According to HSE06, Sr2AlNbO6 in Fm-3m has a static dielectric constant of 26.9. Measurements on it find a static permittivity of 18.7 (polycrystal, 90 K, capacitance bridge).
According to r2SCAN0, hexagonal CaTa₄O₁₁ in P6₃22 has a static dielectric constant of 33.0. In experiments on it, the static permittivity is 52.3 (along c, LCR meter).
At the HSE06 level, monoclinic B₄C (tetraboron carbide) in Cm shows a static dielectric constant of 7.6. As measured, B4C (rhombohedral, R-3m) has a static permittivity of 10.
According to LDA, zinc-blende CuCl in F-43m has a static dielectric constant of 7.3. Measurements on it find a static permittivity of 8.3 (cubic (-43m), high-frequency operation).
According to HSE06, spinel CoCr2O4 in Fd-3m has a static dielectric constant of 9.8.
According to revPBE+D3, Ba3V4O13 in C2/c has a static dielectric constant of 10.6. When Ba3V4O13 (C2/c) is measured, the static permittivity is 9.6 (polycrystal, microwave dielectric measurement).
At the RPBE level, monoclinic BaTi₅O₁₁ (barium pentatitanate) in P2₁/c shows a static dielectric constant of 75.6. Measurements on it find a static permittivity of 41 (ceramic, microwave frequency, hot pressed at 1050 C).
According to r2SCAN, tetragonal scheelite bismuth vanadium tetraoxide in I4₁/a has a static dielectric constant of 74.9. When BiVO4 (monoclinic scheelite) is measured, the static permittivity is 68 (ceramic, at microwave frequency).